DFT results

orthorhombic Er<sub>2</sub>Ba<sub>3</sub>P<sub>4</sub>S<sub>16</sub> [Pbcn], on the r2SCAN structure by r2SCAN0 (remark: 4f levels left out) -> calculated band gap 4.35 eV
CuHg(SeO3)2 [P21/c], on the r2SCAN structure by DFT-HSE06 -> calculated band gap 3.86 eV
monoclinic Ba(IO<sub>3</sub>)<sub>2</sub>·H<sub>2</sub>O [C2/c] by RPBE -> calculated band gap 3.85 eV
orthorhombic W<sub>2</sub>BiErO<sub>9</sub> [Pnma], on the r2SCAN structure by HISS (remark: 4f levels left out) -> calculated band gap 4.79 eV
Li2WO4 [R-3] by HSE06+D3 -> calculated band gap 6.88 eV [measured: optical gap = 3.5 eV (indirect-transition Tauc fit, Kubelka-Munk Tauc plot)]
cubic MoAg<sub>2</sub>O<sub>4</sub> [Fd-3m], on the r2SCAN structure by an optimally tuned hybrid with spin-orbit coupling -> calculated band gap 4.82 eV [measured: optical gap = 3.38 eV (the highest of five samples, the lowest being 3.30 eV, at an unstated temperature, by diffuse reflectance, on a powder)]
infinite-layer NiLaO<sub>2</sub> by RPBE -> calculated band gap 0.00 eV
tetragonal PbLi<sub>2</sub>GeS<sub>4</sub> [I-42m] by PBE0 -> calculated band gap 3.72 eV [measured: optical gap = 2.41 eV (reported as an indirect gap, at an unstated temperature)]
BaNiF4 [Cmc21] by r2SCANh -> calculated band gap 5.24 eV
orthorhombic CaSiN<sub>2</sub> by r2SCAN0 -> calculated band gap 5.85 eV [measured: optical gap = 4.16 eV (orthorhombic, powder, diffuse reflection spectrum)]
β-Ge<sub>3</sub>N<sub>4</sub> by B3LYP -> calculated band gap 3.76 eV
Tl2Hg3Te4 [C2/c], on the r2SCAN+rVV10 structure by G₀W₀@r2SCAN -> calculated band gap 1.46 eV [measured: optical gap = 0.9 eV (at an unstated temperature)]
rocksalt YN by HSEsol -> calculated band gap 0.97 eV [measured: band gap = 1.5 eV]
rhombohedral Fe<sub>2</sub>YbO<sub>4</sub> [R-3m] by HSE06+D3 (remark: D3 may have made this false) -> calculated band gap 1.60 eV [measured: Fe2YbO4 (R-3m): optical gap = 0.1 eV (approximate, linear extrapolation of absorption coefficient, ~50 nm film on YSZ (111), optical absorption edge extrapolation)]
cubic YbB<sub>6</sub> [Pm-3m], on the r2SCAN structure by DFT-HSE06 -> calculated band gap 0.08 eV [measured: band gap = 0.32 eV (cubic hexaboride (CsCl-type arrangement), single crystal, 30 K, ARPES with K-dosing and non-parabolic dispersion fits)]
tetragonal TlSe, on the r2SCAN+rVV10 structure by r2SCAN0 -> calculated band gap 1.23 eV [measured: band gap = 0.73 eV (tetragonal, single crystal, indirect, optical absorption)]
orthorhombic AuCdCsS<sub>2</sub> [Cmme] by DFT-HSE06 -> calculated band gap 3.11 eV [measured: AuCdCsS2 (orthorhombic): band gap = 3.06 eV]
orthorhombic ZrGeTe<sub>4</sub> [Cmc2<sub>1</sub>], on the r2SCAN+rVV10 structure by QSGW -> calculated band gap 0.89 eV [measured: optical gap = 0.5 eV (roughly, an indirect gap, at room temperature, from a Tauc plot, on bulk flakes)]
cubic PtAs<sub>2</sub> [Pa-3], on the r2SCAN structure by DD-r2SCANH (remark: without spin–orbit coupling, which may invert its bands) -> calculated band gap 0.50 eV [measured: band gap = 0.8 eV (polycrystal, thermal gap, approximate, sintered sample, from 700-1000 K data, resistivity vs temperature)]
orthorhombic InYBa<sub>2</sub>Te<sub>5</sub> [Cmc2<sub>1</sub>], on the r2SCAN+rVV10 structure by r2SCAN0 -> calculated band gap 2.24 eV [measured: band gap = 1.36 eV (powder, diffuse reflectance)]
tetragonal Tl<sub>6</sub>SI<sub>4</sub> [P4/mnc] by BEEF-vdW -> calculated band gap 2.05 eV [measured: band gap = 2.1 eV]
orthorhombic ScTbO<sub>3</sub> [Pnma] by r2SCAN+D4 (remark: 4f levels left out) -> calculated band gap 5.09 eV [measured: ScTbO3 (Pnma): optical gap = 5.61 eV (extrapolated as a direct edge, at an unstated temperature, by spectroscopic ellipsometry, on a film)]
CsLaP4O12 [P21] by r2SCANh -> calculated band gap 7.00 eV
weissbergite (TlSbS<sub>2</sub>), on the r2SCAN+rVV10 structure by DFT-HSE06 -> calculated band gap 1.87 eV [measured: band gap = 1.42 eV (thermal gap, conductivity vs temperature)]
monoclinic EuK<sub>2</sub>SiSe<sub>5</sub> [P2<sub>1</sub>/c], on the r2SCAN+rVV10 structure by DFT-HSE06 -> calculated band gap 1.94 eV [measured: band gap = 2.0 eV (monoclinic)]
c-Zr<sub>3</sub>N<sub>4</sub> [I-43d], on the r2SCAN structure by PBEsol-1/2 -> calculated band gap 2.28 eV [measured: band gap = 1.6 eV (cubic Th3P4 type, direct; spectroscopy combined with theory, soft X-ray spectroscopy)]
InPS4 [I-4], on the r2SCAN structure by QSGW with the vertex -> calculated band gap 4.05 eV [measured: band gap = 3.44 eV]
monoclinic V<sub>3</sub>BiPb<sub>3</sub>O<sub>12</sub> [Cc], on the r2SCAN structure by LAK -> calculated band gap 2.99 eV
CuN3 [I41/a] by r2SCAN+rVV10 -> calculated band gap 1.08 eV [measured: band gap = 4.17 eV]
CaI2 [P-3m1], on the r2SCAN+rVV10 structure by QSGW -> calculated band gap 6.65 eV [measured: band gap = 6.0 eV]
chalcopyrite AlCuSe<sub>2</sub> [I-42d], on the r2SCAN structure by LC-ωPBE -> calculated band gap 6.93 eV [measured: band gap = 2.67 eV (chalcopyrite, 298 K)]
orthorhombic VCuRb<sub>2</sub>S<sub>4</sub> [Fddd], on the r2SCAN+rVV10 structure by G₀W₀@PBE -> calculated band gap 2.57 eV